Calculated properties

monoclinic HfTa<sub>3</sub>C<sub>2</sub> in C2/m by r²SCAN -> calculated band gap 0.0 eV
Na2CN2 in C2/m by rev-vdW-DF2 -> calculated band gap 2.8 eV
tetragonal LaTi<sub>2</sub>Ga<sub>4</sub> in I4/mmm by HSE06 -> calculated band gap 0.0 eV
orthorhombic C<sub>2</sub>N<sub>2</sub>H<sub>5</sub>Cl in Cmc2<sub>1</sub>, 2D slab, 3L by rVV10 -> calculated band gap 2.9 eV
hexagonal ScInAl in P-6m2 by N12-SX -> calculated band gap 0.0 eV
tetragonal V<sub>2</sub>MoAu (1 0 0) in P4/nmm, 9.2 Å thick film by HSE06 -> calculated band gap 0.0 eV
tetragonal Sc<sub>2</sub>BiO<sub>2</sub> (1 0 1) in I4/mmm, 3.5 Å thick film by r2SCAN+D3(BJ)-ATM -> calculated band gap 0.0 eV
monoclinic Fe<sub>2</sub>Ir<sub>5</sub>Ni<sub>2</sub> (1 1 0) in C2/m, 10.6 Å thick film by r²SCAN (remark: not the ground state) -> calculated band gap 0.0 eV
triclinic KCl<sub>3</sub> in P-1 by r²SCAN -> calculated band gap 2.7 eV
BaPdCuGa2 in P4/nmm, (110) surface, 10.9 Å film by HSE06 -> calculated band gap 0.0 eV
tetragonal Hf<sub>2</sub>Au<sub>3</sub> (1 1 0) in I4/mmm, 7.3 Å thick film by HSE06 -> calculated band gap 0.0 eV
tetragonal TiSiO<sub>4</sub> (0 0 1) in P-42<sub>1</sub>m, 5.7 Å thick film by HSE06 -> calculated band gap 4.4 eV
YTi2S4I in P4/mmm, (101) surface, 4.1 Å film by LDA -> calculated band gap 0.0 eV
Mo3S2Se3Te in Cm by rVV10 -> calculated band gap 0.7 eV
orthorhombic WMoC (1 0 0) in Pca2<sub>1</sub>, 6.0 Å thick film by r²SCAN -> calculated band gap 0.0 eV
trigonal MgZn<sub>2</sub>O<sub>3</sub> (11-20) in P-3m1, 9.0 Å thick film by HISS -> calculated band gap 3.1 eV; vs experiment: MgZn2O3 (alloy, P63mc): band gap = 3.99 eV (film, optical transmission)
orthorhombic Mg<sub>5</sub>Au<sub>6</sub>Ga in Immm by r²SCAN -> calculated band gap 0.0 eV
triclinic In<sub>2</sub>SiS<sub>3</sub> in P-1, 2D slab, 1L nanosheet by HSE06 -> calculated band gap 3.0 eV
monoclinic Pt<sub>4</sub>CuGa (1 1 0) in C2/m, 10.8 Å thick film by HSE06 -> calculated band gap 0.0 eV
monoclinic Pd<sub>8</sub>Al<sub>2</sub>Sb (1 0 0) in C2/m, 6.6 Å thick film by r²SCAN -> calculated band gap 0.0 eV
LuSeH in P-6m2 by DSH -> calculated band gap 2.4 eV
tetragonal Ta<sub>4</sub>Ru<sub>5</sub>Zn (1 1 0) in P4/mmm, 4.5 Å thick film by PBEsol -> calculated band gap 0.0 eV
Hf2S3Se in Pm, sheet, 2 layers by GW (G₀W₀@r2SCAN) -> calculated band gap 2.1 eV
Sb2S2Te in R3m by PBEsol+D3(BJ) -> calculated band gap 0.7 eV
SrLa2S2F4 in I4/mmm by HSE06 -> calculated band gap 2.7 eV
ordered Hf<sub>0.8</sub>Ti<sub>0.2</sub>C, slab model of the (100) surface, approximately 7 Å thick, {310} in cubic notation by PBEsol -> calculated band gap 0.0 eV
tetragonal Zr<sub>4</sub>FeCu<sub>3</sub> in P4/mmm by PBEsol -> calculated band gap 0.0 eV
tetragonal LaAu<sub>4</sub> (0 0 1) in I4/mmm, 9.7 Å thick film by HISS -> calculated band gap 0.0 eV
tetragonal Ca<sub>4</sub>InSb in P4/mmm by MS-PBEl -> calculated band gap 0.0 eV
tetragonal MgSc<sub>4</sub>Al<sub>5</sub> (1 1 0) in P4/mmm, 8.9 Å thick film by HSE12s -> calculated band gap 0.0 eV
HgGeS, slab model of the (11-20) surface, thickness ≈ 9 Å by HSE06 -> calculated band gap 0.9 eV
tetragonal Nb<sub>4</sub>Ru<sub>5</sub>Zn (1 1 0) in P4/mmm, 6.7 Å thick film by HSE06 -> calculated band gap 0.0 eV